First-principles data

r2SCAN predicts that NbCuLi2S4 (space group I-4) has an average volume per atom of 20.6 A^3/atom.

r2SCAN predicts that Fe3C (space group R-3c) has an anisotropy field μ0H_A (self-consistent r2SCAN) of 1.3 T, a dimensionless magnetic hardness calculated self-consistently with r²SCAN of 0.57, a self-consistent r2SCAN energy-product limit of 788 kJ/m³ and a r²SCAN-calculated μ_0M_s of 1.99 T.

r2SCAN predicts that Mg4TiN4 (space group P-1) has a bulk modulus of 132 GPa.

r2SCAN+DMFT at 600 K predicts that Ni3CuO6 (space group Cmmm) has a smaller of the magnetic-ion shares of the valence and conduction band edge states in DMFT, taken as 0 when no gap exists or a wide band sets it of 0.00 %.

r2SCAN predicts that Zn2Co3Mg (space group P4/mmm) has an average volume per atom of 13.1 A^3/atom.

Experiment gives WN2 (R-3m) a volume of 13.18 Å³/atom (diffraction). r2SCAN predicts that WN2 (space group P6_3/mmc) (spin polarisation off) has an average volume per atom of 9.5 A^3/atom.

r2SCAN predicts that CdAg2GeO4 (space group C2/m) has a formation energy per atom of -1.05 eV per atom.

r2SCAN+U gives MgAs2O6 (space group P-31m) a shear modulus of 90.8 GPa and a tensile modulus of 227 GPa.

r2SCAN gives IrZrB2 (space group Pnma) a calculated band-gap energy of 0.00 eV.

r2SCAN predicts that ZrCa2O4 (space group Pbam) has a D_calc of 4.22 g/cm^3, an E_hull (compound itself excluded from the hull) of -7 meV per atom and a cohesive energy of 6.53 eV per atom.

r2SCAN predicts that CuY3O5 (space group P2_1/m) has a formation energy per atom of -3.25 eV per atom.

In the lab, V2CuS4 (spinel, Fd-3m) shows a band gap of 0 eV (a metal, no gap). r2SCAN+DMFT at 600 K with a fixed double counting, paramagnetic gives V2CuS4 (space group F-43m) (double counting: fixed, bands: r2scan, kelvin: 600) a paramagnetic DMFT band gap of 0.0 eV, a maximum persistent local moment μ_loc (one Cartesian component, paramagnetic DMFT) of 1.04 μ_B and a largest instantaneous local magnetic moment along one axis from DMFT of 2.03 μ_B.